Calculated properties

With r2SCAN+rVV10, we obtain for Ia-3 Mg3P2(110) on Ia-3d Y3Al5O12(110) an interfacial work of separation of 1.86 J m⁻² and an interface dipole of 1.51 eV.
With r²SCAN, we obtain for orthorhombic Cu1 Ge2 P3 [Imm2, no. 44] a F_vib(298 K) of 8 meV atom⁻¹.
With r2SCAN + SOC, we obtain for orthorhombic CoPt2 intermetallic [Immm, no. 71] an orbital moment μL of Co for b-axis magnetisation of 0.091 Bohr magnetons, an orbital moment μL of Pt for b-axis magnetisation of 0.072 Bohr magnetons, a μ_orb of Co (spins ∥ c) of 0.055 Bohr magnetons and a μ_orb of Pt (spins ∥ c) of 0.075 Bohr magnetons.
With GW (G₀W₀@r2SCAN), we obtain for tetragonal ordered AgIn0.5Al0.5Se2 [I-4, no. 82] a calculated min. direct gap of 1.91 eV, a calculated energy gap including spin-orbit interaction of 1.87 eV and a calculated smallest same-k valence-to-conduction gap with SOC of 1.87 eV.
With r2SCAN+rVV10 with HSE06 band edges, we obtain for a Cu interstitial defect in tellurite (TeO2) (remark: further charges may be stable) a classical barrier for nonradiative electron capture in the +2 charge state of 0.15 eV.
With r²SCAN, we obtain for monoclinic rubidium chromium fluoride Rb2CrF8 [C2/m, no. 12] an energy spacing ΔE between the α- and β-spin valence-band tops of 0.57 eV.
Calculations on alpha-GeTe [R3m, no. 160] with rev-vdW-DF2 yield a polycrystalline shear modulus G of 26.0 GPa, a polycrystalline Young's modulus E of 62.9 GPa, a polycrystalline Poisson's ratio ν of 0.208, a c11 of 91.4 GPa, a c12 of 17.3 GPa and a c13 of 21.2 GPa. Measurements on GeTe (R3m) find a shear modulus of 23.4 GPa (ultrasonic pulse-echo time of flight), a Young's modulus of 58.5 GPa (rhombohedral, ceramic, 300 K, derived from ultrasonic sound velocities) and a Poisson's ratio of 0.25 (rhombohedral, ceramic, 300 K, derived from ultrasonic sound velocities).
With HSE, we obtain for monoclinic thallium rhodium protactinium selenide Tl3RhPa2Se6 [C2/m, no. 12] a calculated band gap Eg of 0.44 eV.
With r²SCAN, we obtain for Ir-193 Mossbauer data on monoclinic iridium germanide IrGe2 [C2/m, no. 12] a quadrupole splitting (QS) at the Ir site of 2.07 mm/s, a Vzz(Ir) of 13.2 ×10²¹ V/m² and an EFG asymmetry parameter η at the Ir site of 0.35.
With r2SCAN + SOC, we obtain for Ni14ZnGa [Amm2] a magnetocrystalline anisotropy constant of 0.21 MJ/m³, a magnetocrystalline anisotropy energy of 0.019 meV per magnetic atom, a μ₀H_K of 0.90 T and a κ (magnetic hardness) of 0.88.
With r2SCAN with HSE06's shift, we obtain for amorphous Ge25In16Sb11Se48 (remark: a learned potential made the glass; this method failed a lab check: Tauc gap, between like materials) a calculated Tauc band gap of 0.705 eV.
Calculations on amorphous Ni75Y17Fe8 with r²SCAN (remark: a learned potential made the glass; the density missed its lab check) yield a mean coordination by solid-angle shells of 12.050 and a mean bond length by solid-angle shells of 2.661 Å.
With r2SCAN + SOC, we obtain for hexagonal zinc indium sulfide Zn2In2S5 [P6_3mc, no. 186] (remark: The undoped crystal's own electrons and holes change the coefficient by 10 μV/K or more up to 10¹⁹ per cm³ at 600 K and up to 10¹⁹ at 900 K, and the second set's often at heavier doping and lower temperature too. Those values, of which some even have their sign reversed, hang on the gap, and on giving electrons and holes the same relaxation time. r2SCAN usually makes a gap too narrow. HSE06 gives these bands a gap of 0.85 eV) an undoped electrical conductivity over relaxation time along the c axis at 300 K of 0.0011 ×10¹⁸ per Ω m s and an undoped electrical conductivity over relaxation time along the c axis at 600 K of 0.094 ×10¹⁸ per Ω m s.
Calculations on ThCr2Si2-type BaRh2As2 with r²SCAN yield a thermal expansion coefficient along the a axis at 300 K of 19.9 10⁻⁶/K, a thermal expansion coefficient along the b axis at 300 K of 19.9 10⁻⁶/K and a lattice thermal expansion coefficient (1/c)(dc/dT) at 300 K of -0.1 10⁻⁶/K.
With r2SCAN+U, we obtain for tetragonal ordered Rb0.5K0.5EuBi [P4mm, no. 99] a Weiss temperature of -17 K.
Calculations on LiAuI6 [P-1] with r2SCAN+rVV10 yield a magnitude of e²qQ/h at the Au site of 99.9 MHz and a highest nuclear quadrupole resonance frequency of gold of 52.4 MHz.
With r²SCAN, we obtain for trigonal Co2RhIr2 intermetallic [P-3m1, no. 164] a Vzz(Ir) of 3.76 ×10²¹ V/m², an EFG asymmetry parameter η at the Ir site of 0.00, a magnitude of e²qQ/h at the Ir site of 74.3 MHz and a highest nuclear quadrupole resonance frequency of iridium of 37.1 MHz.
With r2SCAN + SOC, we obtain for orthorhombic titanium iron silicide Ti2Fe3Si4 [Cmce, no. 64] a μ_orb of Ti (spins ∥ c) of 0.009 Bohr magnetons.
With r2SCAN+rVV10, we obtain for Ir-193 Mossbauer data on monoclinic magnesium iridium chloride MgIrCl6 [C2, no. 5] a quadrupole splitting (QS) at the Ir site of 0.85 mm/s, a Vzz(Ir) of 5.45 ×10²¹ V/m² and an EFG asymmetry parameter η at the Ir site of 0.29.
Calculations on monoclinic ordered ZnSnSb1.5P0.5 [C2, no. 5] with HSE06 + SOC yield a S_undoped(300 K) with DOS scattering of -265 uV/K.
With r2SCAN + SOC, we obtain for tetragonal NiRuRhPt intermetallic [I-4m2, no. 119] an orbital moment of Ni with magnetisation in the [1 0 −0.60] direction of 0.039 Bohr magnetons, an orbital moment of Ru with magnetisation in the [1 0 −0.60] direction of 0.008 Bohr magnetons, an orbital moment of Rh with magnetisation in the [1 0 −0.60] direction of 0.003 Bohr magnetons, an orbital moment of Pt with magnetisation in the [1 0 −0.60] direction of 0.005 Bohr magnetons and an orbital moment μL of Ni for b-axis magnetisation of 0.030 Bohr magnetons.
Calculations on monoclinic vanadium selenide V2Se3 [C2/c, no. 15] with r2SCAN + SOC yield a magnetocrystalline anisotropy constant of 0.071 MJ/m³, a magnetocrystalline anisotropy energy of 0.022 meV per magnetic atom, a μ₀H_K of 0.38 T, a κ (magnetic hardness) of 0.64 and an upper limit of the energy product of 43 kJ/m³.
With r²SCAN, we obtain for LaIrIn4Ga [P4/mmm] a magnitude of e²qQ/h at the Ir site of 32.6 MHz and a highest nuclear quadrupole resonance frequency of iridium of 16.3 MHz.
With r2SCAN+U+rVV10, we obtain for RbHgMnBr5 [C2/c] a Vzz(Hg) of -20.7 ×10²¹ V/m² and an EFG asymmetry parameter η at the Hg site of 0.36.